Computed values

At the DFT-LDA level, MgGa2S4 (C2/c) shows a volume of 19.9 Å³ per atom. In the lab, MgGa2S4 (C2/c) shows a volume of 20.81 Å³/atom (diffraction).
At the LAK level, C (Fd-3m) shows an elastic constant C33 of 1117 GPa, an elastic constant C44 of 597 GPa and an elastic constant C66 of 597 GPa. In experiments on it, the C44 is 576 GPa (diamond, single crystal, 298 K, adiabatic).
At the r²SCAN+D4 level, Be2(BO3)(OH) (Pbca) shows a static dielectric constant of 4.7.
At the B3LYP level, α-TiPt shows a lattice constant a of 4.650 Å, a lattice constant b of 2.791 Å and a lattice constant c of 4.917 Å. In experiments on it, a = 4.55 Å (powder, X-ray diffraction, on the paper's own axes).
At the RPBE level, Nowotny chimney-ladder Mn15Si26 shows a lattice constant a of 5.522 Å and a lattice constant c of 65.372 Å. When it is measured, a = 5.525 Å (298 K).
At the HSE06 hybrid DFT level, C15 ZrCr2 (Fd-3m) shows a volume of 18.1 Å³ per atom. In the lab, it shows a volume of 15.65 Å³/atom (diffraction).
At the optB86b-vdW level, NaMnF3 (Pnma) shows an elastic constant C33 of 90.5 GPa, an elastic constant C44 of 20.6 GPa and an elastic constant C66 of 26.5 GPa.
According to mTASK, Zn2MoO4(SeO3) (P21) (on the r2SCAN structure) has a calculated least direct gap of 4.68 eV.